Task: estimate the r2SCAN+D3(BJ) result for the (010) Ag2Zn2TeO6 surface in C2/m (4.6 Å slab).
Answer: surface formation energy 0.89 J m⁻²

Task: estimate the PET-MAD-S 1.6 (machine-learned potential) result for Nb5Ir4Rh in P4/mmm.
Answer: second-order elastic constant C44 85.34 GPa, VRH Poisson's ratio 0.354, speed of sound (longitudinal, polycrystalline) 4.847 km s⁻¹, aggregate shear-wave velocity V_S 2.306 km s⁻¹ and θ_D from elastic constants 306.9 K

Task: estimate the LDA result for Li2Mg2BiAs in P-4m2.
Answer: second-order elastic constant C13 25.58 GPa, second-order elastic constant C33 80.81 GPa, second-order elastic constant C44 32.69 GPa and VRH Poisson's ratio 0.215

Q: What does PBEsol give for Hf substituting for Ta in Ta2CoAl3 in R-3m (1 in 8)?
A: The electronic density of states near the Fermi level (within about 0.4 eV) is 0.775 states/eV per atom.

Q: What does HSE12 give for the (001) surface of ZnO2 in Pa-3 (7.3 Å film)?
A: The computed VBM–CBM gap is 4.37 eV.
In experiments on ZnO2 (Pa-3), the band gap is 4.6 eV (nanostructure, optical absorption).

Q: What does r2SCAN+rVV10 give for ZrNi5B2 in Immm?
A: The electronic density of states near the Fermi level (within about 0.2 eV) is 0.411 states/eV per atom.

Task: estimate the sX-LDA result for a (010) thin film of SrTa2O6 (slab thickness of about 8 Å, indexed in the ordered cell, Ta atoms nearest the surface replaced with Sb).
Answer: computed VBM–CBM gap 3.95 eV

Task: estimate the HSE12+SOC result for a substitutional P impurity at the Se site (next to 1 Nb and 2 Ti) in a sheet of Nb2TiSe6 (substitution level 1/18).
Answer: electronic density of states near the Fermi level (within about 0.4 eV) 0.297 states/eV per atom

Q: What does PBEsol give for the (11-20) In2Ga2STe3 surface in R3m (10.4 Å slab)?
A: The work function is 4.48 eV.

Q: What does PBEsol give for NbRh2Al3 in P4/mmm?
A: The K_0 is 186 GPa.

Task: estimate the HSE06 result for the (010) surface of ScAlO3 in P21/m (11.3 Å film).
Answer: computed VBM–CBM gap 4.96 eV

Task: estimate the r2SCAN+SOC result for Sr4Au6AlGa in Fmm2.
Answer: V/N 25.2 Å3/atom

Q: What does optB88-vdW give for Zr3IrRh2Zn3 in P-62m (remark: doubtful: it includes the strain energy of another functional's geometry)?
A: The formation energy is -0.65 eV atom⁻¹.

Q: What does r2SCAN+SOC give for a substitutional Ge impurity at the Si site in Au4Si in C222_1 (substitution level 1/6)?
A: The electronic density of states near the Fermi level (within about 0.4 eV) is 0.150 states/eV per atom.

Task: estimate the HSE06 result for a (100) thin film of HfPd2Au6 (thickness t ≈ 12 Å (ordered-cell indices)).
Answer: electronic density of states near the Fermi level (within about 0.2 eV) 0.365 states/eV per atom

Q: What does SevenNet-l3i5 (machine-learned potential) give for the (110) Ir2Ni5Ga surface in Fmmm (8.3 Å slab)?
A: The surface formation energy is 2.10 J m⁻².

Task: estimate the r2SCAN result for substitutional Mg (14-fold site) in Cr in Pm-3n (substitution level 1/32).
Answer: energy of substitution 2.55 eV

Task: estimate the optB86b-vdW result for Ta2Co in I4/mcm.
Answer: electronic density of states near the Fermi level (within about 0.4 eV) 0.923 states/eV per atom

Task: estimate the SevenNet-l3i5 (machine-learned potential) result for BaI2O6 in C2/c (remark: doubtful: it relaxed to a cell whose proportions differ from the given one's by over 8%).
Answer: formation energy -1.12 eV atom⁻¹
Experimentally, it has a formation enthalpy of -997.5 kJ/mol (298 K).

Task: estimate the r2SCAN result for H substituting for O (site 3 of 7) in Al2Ti2GeO9 in C2/m (1 in 18).
Answer: unit cell dimension a 14.85 Å, cell length b 5.473 Å, cell parameter along the c axis 8.060 Å, average nearest-neighbor distance at the 2-coordinate dopant site 1.976 Å and relative change in mean atomic volume 9.090 %

Task: estimate the rev-vdW-DF2 result for the (100) V2Co2Au surface in P4/mbm (13.6 Å slab).
Answer: electronic density of states near the Fermi level (within about 0.2 eV) 1.323 states/eV per atom

Q: What does LDA give for the (100) CoTi2Ge2 surface in P4/mbm (9.1 Å slab) (remark: doubtful: it includes the strain energy of another functional's geometry)?
A: The surface formation energy is 2.19 J m⁻².

Task: estimate the r2SCAN result for Sc4ZrAg5 in P4/mmm.
Answer: electronic density of states near the Fermi level (within about 0.2 eV) 0.890 states/eV per atom

Task: estimate the TM result for a substitutional Cl impurity at the S site (site 2 of 2) in Hf2TaS4Se2 in P-3m1 (substitution level 1/16) (remark: doubtful: it includes the strain energy of another functional's geometry).
Answer: energy of substitution -0.04 eV

Task: estimate the MACE-MPA-0+D3(BJ) (machine-learned potential) result for the (100) CsTlCu2Cl4 surface in I222 (7.4 Å slab).
Answer: surface formation energy 0.18 J m⁻²

Q: What does PBEsol give for a neutral Ag-on-Zn antisite (14-fold site) in Rh2AgZn3 in Cmmm (24-atom cell)?
A: The electronic density of states near the Fermi level (within about 0.4 eV) is 0.260 states/eV per atom.

Q: What does PBEsol give for a substitutional Nb impurity at the Mo site in Mo2RhCo in P4/mmm (substitution level 1/16)?
A: The energy of substitution is -0.36 eV.

Q: What does LDA give for the (010) surface of Sc6NiGa5 in Cmmm (20.8 Å film) (remark: doubtful: it includes the strain energy of another functional's geometry)?
A: The surface formation energy is 1.44 J m⁻².

Task: estimate the PBEsol+DMFT result for a substitutional Co impurity at the Fe site (next to 4 Fe and 8 Ni) in MnFe6PtNi2 in P4mm (8.33% Co doping).
Answer: largest paramagnetic-state d-shell local moment at long times 3.305 Bohr magnetons and largest unscreened (instantaneous) d-shell local moment 3.544 Bohr magnetons

Q: What does MACE-MPA-0 (machine-learned potential) give for a neutral missing Cu atom (site 1 of 4) in HfCu8In3 in P3m1 (36-atom simulation cell, with respect to the elemental phases)?
A: The energy of formation is 0.98 eV.

Task: estimate the r2SCAN+SOC result for the (100) Ta4Rh5 surface in I4/mmm (12.6 Å slab) (remark: doubtful: it includes the strain energy of another functional's geometry).
Answer: surface formation energy 2.79 J m⁻²

Q: What does AM05 give for a substitutional Pd impurity at the Mg site in MgO2 in Pa-3 (substitution level 1/16) (remark: doubtful)?
A: The computed largest energy gap near the Fermi level is 1.237 eV.
Measurements on MgO2 (Pa-3) find an optical gap of 4.41 eV (nanostructure, UV-Vis absorption).